DFT results

crystal	space group	case	theory	remark	theoretical smallest direct gap [eV]	experimental value
orthorhombic Al1 In2 Sb3	Imm2, #44	(010)-oriented surface, 6.8 Å film	HSE06 hybrid DFT	-	1.320	-
rhombohedral Cl3 Co1	R-3, #148	2D sheet, 3 layers	rev-vdW-DF2	-	1.099	-
Pt1 S1 Si1	-	film with its surfaces parallel to the (100) planes, about 9 Å thick, with Se for the outermost S	N12-SX	-	0.662	-
beta-OsP4	P-1, #2	(001)-oriented surface, 18.7 Å film	HISS	-	1.575	bulk OsP4 (h, triclinic, P-1): band gap = 0.6 eV (powder, 450 to 500 K, thermal gap, twice the resistivity activation energy, resistivity vs temperature)
cubic Li2S	-	(110)-oriented surface, 4.0 Å film	HSE06@PBE	-	4.334	-
rhombohedral Ni1 Ru1 Si2 Ta2	R3m, #160	(11-20)-oriented surface, 10.2 Å film	HISS	-	0.196	-
cubic Ce1 Cl6 Cs2	Fm-3m, #225	-	DFT (PBEsol)	-	1.846	-
tetragonal Ge1 Si3	I-42d, #122	(110)-oriented surface, 15.5 Å film, hydrogen-capped	DFT (PBEsol)	-	0.747	-
orthorhombic Ge2 Si1 Sn1	Pmc2_1, #26	(010)-oriented surface, 7.1 Å film, hydrogen-capped	optB86b-vdW	-	0.654	-
tetragonal Be1 C1 N2	I-42d, #122	(110)-oriented surface, 8.1 Å film	HSE06 hybrid DFT	-	5.994	-
rhombohedral Rb1 Sb1 Te2	R3m, #160	(11-20)-oriented surface, 6.7 Å film	GW (G0W0 from PBEsol)	-	1.988	-
orthorhombic As1 Bi1 Sr3	Pmmn, #59	(100)-oriented surface, 9.6 Å film	r²SCAN+SOC	-	0.434	-
Ag2SnS2Te	Cmc21	-	r²SCAN+rVV10+SOC	-	0.549	-
monoclinic Mo3 S4 Se6 W2	Cm, #8	2D sheet, 1 layer	rVV10	-	1.473	-
BeCu2I4	I-42m	-	HISS+SOC	-	3.912	-
monoclinic Pt1 S1 Se1	Pm, #6	2D sheet, 2 layers	DFT (PBEsol)	-	0.976	-
tetragonal Li1 Na1 Te1	P4/nmm, #129	(100)-oriented surface, 6.7 Å film	evGW0@r²SCAN	-	4.114	-
tetragonal Se1 Te1 Zn2	I-42d, #122	(110)-oriented surface, 10.4 Å film	N12-SX	-	2.669	bulk ZnSe0.5Te0.5 (alloy, F-43m): band gap = 2.12 eV
tetragonal Au1 S2 Tl1	P4/mbm, #127	(100)-oriented surface, 3.7 Å film	DFT (PBEsol)	-	0.604	-
KCNS	-	(010) film, about 13 Å thick, with Se for the outermost S	DFT (PBEsol)	-	3.958	-
monoclinic S4 Sc1 Ta1	P2/m, #10	2D sheet, 2 layers	sX-LDA	-	0.351	-
Hf3Ti2S10	C2/m	sheet, 1 layer	HISS	-	1.780	-
Ca2AsH	P4/nmm	(100) surface, 6.5 Å film	HSE06 hybrid DFT	-	2.074	-
TaVO5	P4/n	(100) surface, 3.4 Å film	HSE06 hybrid DFT	doubtful: the cell's symmetry or starting geometry may have kept it from a lower structure	1.788	-
orthorhombic In1 N2 Sc1	Pmma, #51	(010)-oriented surface, 8.1 Å film	SCAN+rVV10	doubtful: the gap is so narrow that the bands may be crossed or inverted	0.093	-
rhombohedral Ag1 S1 Se1 Y1	R-3m, #166	(0001)-oriented surface, 10.9 Å film	DFT (PBEsol)	-	1.571	-
trigonal Br2 Sn1	P-3m1, #164	2D sheet, 1 layer	rev-vdW-DF2	-	2.716	bulk Br2 Sn1 (Pnma): band gap = 3.4 eV (powder, 300 K, diffuse reflectance)
monoclinic Li1 Na1 Se2 Zn1	C2/m, #12	(010)-oriented surface, 8.1 Å film	HISS	-	3.133	-
monoclinic Ge4 S1 Se2 Te1	Pm, #6	2D sheet, 3 layers	GW (G0W0 from r²SCAN)	-	1.568	-
tetragonal K1 Li1 S1	P4/nmm, #129	(100)-oriented surface, 4.3 Å film	HISS	-	3.032	-
monoclinic Hf2 N2 O1	C2/m, #12	(100)-oriented surface, 17.7 Å film	HSEsol	-	3.167	-
orthorhombic Cd1 Mg2 S2 Se1	Cmc2_1, #36	(010)-oriented surface, 7.1 Å film	HSE06 hybrid DFT	-	3.500	-